First-principles data

* c-BP, -2% uniaxial strain along [110]: BLYP lowest optical phonon at the zone centre (negative if imaginary) 774.9 cm⁻¹, mean electronic relative permittivity 8.807, long-wavelength refractive index (mean over directions) 2.968; vs expt.: unstrained BP (F-43m): refractive index 3.3 (at 496 nm, 298 K, Brewster angle); unstrained BP (zinc-blende, F-43m): electronic permittivity 8.2
* MgPbZnSe3 in P3m1, on the lattice of MgHgZnSe3: SCAN computed band gap 1.18 eV
* YCo2Ge2 in I4/mmm, tetragonal, +1.5% biaxial strain in the (001) plane: DFT (r2SCAN) lattice constant a 3.982 Å, lattice constant c 9.946 Å, density 7.414 g/cm³, mean distance to the nearest neighbour 2.478 Å, shortest distance from Ge to its first shell of neighbours 2.324 Å, longest distance from Ge to its first shell of neighbours 2.576 Å; vs expt.: unstrained YCo2Ge2 (ThCr2Si2-type tetragonal, I4/mmm): a = 3.97, c = 10.06 Å (300 K, powder x-ray diffraction)
* Mg2Cd2SSe3 in P3m1, trigonal, +2% biaxial strain in the (11-20) plane: DFT-PBEsol (remark: without LO-TO splitting) top optical phonon 340 cm-1
* CoNiCu2 in I-4m2, tetragonal: r²SCAN+SOC net moment 0.57 μB/atom
* Zr3SSe3Te2 in P3m1, trigonal: BEEF-vdW density of states within about 0.2 eV of the Fermi level 0.250 states/eV per atom
* Li4AuNI2 in Immm, orthorhombic: DFT-PBEsol (remark: doubtful) mean electronic relative permittivity 5.419, long-wavelength refractive index (mean over directions) 2.328
* HfZrSn2Te8 in I-4m2: DFT (r2SCAN) density of states within about 0.4 eV of the Fermi level 0.365 states/eV per atom
* Sn7Si3 in R3m, rhombohedral: DFT (r2SCAN) shear modulus (Hill average) 31.63 GPa, Young's modulus (Hill average) 78.99 GPa, elastic constant C11 97.64 GPa, elastic constant C12 32.40 GPa, elastic constant C13 25.40 GPa, elastic constant C33 109.9 GPa
* cubic ZrN, +3% uniaxial strain along [111]: DFT (r2SCAN) density of states within about 0.2 eV of the Fermi level 0.326 states/eV per atom, mean Fermi velocity 10.01 10⁵ m/s, Drude plasma energy (mean over directions) 8.609 eV, Drude plasma energy (in the basal plane) 8.636 eV, Drude plasma energy (along c) 8.555 eV, resistivity times mean free path, ρλ (mean over directions) 7.041 10⁻¹⁶ Ω m²; vs expt.: ZrN (Fm-3m): plasma energy 7.35 eV (film, 295 K, Drude-Lorentz fit to published optical spectra), plasma energy 8.07 eV (film, 295 K, Drude-Lorentz fit to published optical spectra), plasma energy 8.08 eV (film, Drude-Lorentz fit to a published dielectric function)
* NbRh in P2/m, monoclinic, at 12 GPa: r²SCAN+D3(BJ) density of states within about 0.2 eV of the Fermi level 0.893 states/eV per atom
* ZrIrCuIn in F-43m, cubic: DFT-PBEsol elastic Debye temperature 249.6 K
* Al4PSb3 in R3m, rhombohedral: hybrid DFT (HSE06) computed band gap 0.96 eV
* Hf2Pd3Ag in P4mm, tetragonal, -0.5% uniaxial strain along [001]: DFT (r2SCAN) volume 17.2 Å³/atom
* SnTaS3Se in P3m1: rVV10 (remark: without LO-TO splitting) top optical phonon 333 cm-1
* InGa5Sb6 in P3m1, trigonal, -1% biaxial strain in the (10-10) plane: DFT-PBEsol lowest optical phonon at the zone centre (negative if imaginary) 25.00 cm⁻¹
* SiGe in P3m1, trigonal, at 1.5 GPa: DFT (LDA) lowest optical phonon at the zone centre (negative if imaginary) 59.39 cm⁻¹
* Au2ScBO4 in I-4, tetragonal: SevenNet-0 (machine-learned potential) (remark: without LO-TO splitting) top optical phonon 847 cm-1
* Cs5HBr2F2 in C2/m, monoclinic: DFT (r2SCAN) computed band gap 3.63 eV
* MgTaRh2 in Fm-3m, cubic: SG4 volume 15.1 Å³/atom
* InVO4-V, +1.5% biaxial strain in the (100) plane, other dimensions held: DFT (r2SCAN) lowest optical phonon at the zone centre (negative if imaginary) 71.58 cm⁻¹, mean electronic relative permittivity 6.180, long-wavelength refractive index (mean over directions) 2.486
* ZnAl2Te4 in I-4, tetragonal: DFT (LDA) volume 28.9 Å³/atom
* Cu5Sn in C2, monoclinic: DFT (r2SCAN) volume 13.1 Å³/atom
* Cu3AsSe4 in I-42m, +1.5% shear strain between [110] and [001]: PET-MAD-S 1.6 (machine-learned potential) energy relative to the unstrained cell 0.645 meV/atom, shear stress 0.584 GPa
* ZnBiI in Cmcm: PET-OMat-S+D3(BJ) (machine-learned potential) lowest optical phonon at the zone centre (negative if imaginary) 21.42 cm⁻¹
* cubic BaZrO3 in Pm-3m, +2% uniaxial strain along [001], other dimensions held: DFT (r2SCAN) static permittivity 79.7; vs expt.: unstrained BaZrO3 (Pm-3m): static permittivity 39
* AlSbO4 in P2_1/c, monoclinic: DFT (r2SCAN) (remark: without LO-TO splitting) top optical phonon 823 cm-1
* BeZnS2 in R3m, rhombohedral, +0.8% biaxial strain in the (0001) plane: PBEsol+D3 computed smallest direct gap 3.097 eV
* Sc2PO in R-3m: hybrid DFT (HSE06) elastic constant C13 82.72 GPa, elastic constant C33 236.4 GPa, elastic constant C44 99.86 GPa, Poisson's ratio (Hill average) 0.254, longitudinal speed of sound in a polycrystal 7.749 km/s, transverse speed of sound in a polycrystal 4.451 km/s
* CaYNi2 in P4/mmm, tetragonal: DFT-PBEsol bulk modulus 64 GPa
* Hg2ZnSeTe2 in Imm2, orthorhombic, -2.4% uniaxial strain along [100]: PET-OMAD-S (machine-learned potential) energy relative to the unstrained cell 2.275 meV/atom, uniaxial stress, positive in tension -1.026 GPa
* La3C in R-3m, rhombohedral: OFR2 volume 29.5 Å³/atom